Calculated properties

DFT-r2SCAN run on BaSrLuBiO6 in F-43m finished: average volume per atom = 15.2 Å³/atom
PBE0 run on CsSrLaF6 in P-6 finished: average volume per atom = 16.8 Å³/atom
DFT-r2SCAN run on Sc2Rh3Ge5 in Cmc21 finished: average volume per atom = 16.4 Å³/atom
DFT-r2SCAN run on CsLi2BS3 in Pnma finished: average volume per atom = 23.1 Å³/atom; vs expt.: volume 23.10 Å³/atom (diffraction)
DFT-r2SCAN run on Bi4Nb2O11 in P-1 finished: average volume per atom = 14.6 Å³/atom
r2SCAN+rVV10 run on HgCd2S3 in Cc finished: average volume per atom = 25.2 Å³/atom
DFT-r2SCAN run on ZnZr6N4 in Cmcm finished: average volume per atom = 14.3 Å³/atom
DFT-r2SCAN run on α-BiNbO4 finished: average volume per atom = 14.0 Å³/atom; vs expt.: volume 13.83 Å³/atom (diffraction)
DFT-r2SCAN run on Mo6Fe11C5 in C2/m finished: average volume per atom = 11.2 Å³/atom
r2SCAN+rVV10 run on BaAl2Se4 in Cccm finished: average volume per atom = 28.6 Å³/atom
HSE06+D3 run on InSiTe3 in P-31m finished: average volume per atom = 29.1 Å³/atom
r2SCAN+rVV10 run on SrLa2Te4 in I-42d finished: average volume per atom = 33.0 Å³/atom
r2SCAN+rVV10 run on Sn2SeS in P21/c finished: average volume per atom = 25.9 Å³/atom
HSE06+D3 run on Ba2OTe in P4/nmm finished: average volume per atom = 30.4 Å³/atom; vs expt.: volume 31.49 Å³/atom (200 K, diffraction)
r2SCAN+rVV10 run on Ba2Mn2P2O in P63/mmc finished: average volume per atom = 22.5 Å³/atom
DFT-r2SCAN run on Ho2MnSi2 in C2/m finished: average volume per atom = 19.7 Å³/atom
r2SCAN+rVV10 run on Li2ZrCl6 in P-31m finished: average volume per atom = 22.4 Å³/atom
DFT-r2SCAN run on Ag2HgSI2 in Cmc21 finished: average volume per atom = 31.8 Å³/atom; vs expt.: volume 30.60 Å³/atom (diffraction)
DFT-r2SCAN run on HfCoGe in Pnma finished: average volume per atom = 15.1 Å³/atom
r2SCAN+U run on BaSrCu4V4O16 in I-42d finished: average volume per atom = 12.6 Å³/atom
DFT-r2SCAN run on K3Nb8O21 in P63/mcm finished: average volume per atom = 13.7 Å³/atom; vs expt.: volume 13.67 Å³/atom (diffraction)
DFT-r2SCAN run on LuTaC2 in R-3m finished: average volume per atom = 12.4 Å³/atom
r2SCAN+U+rVV10 run on ScCrCl6 in P-31c finished: average volume per atom = 24.0 Å³/atom
DFT-r2SCAN run on Ni5Si3 in P63/mcm finished: average volume per atom = 11.1 Å³/atom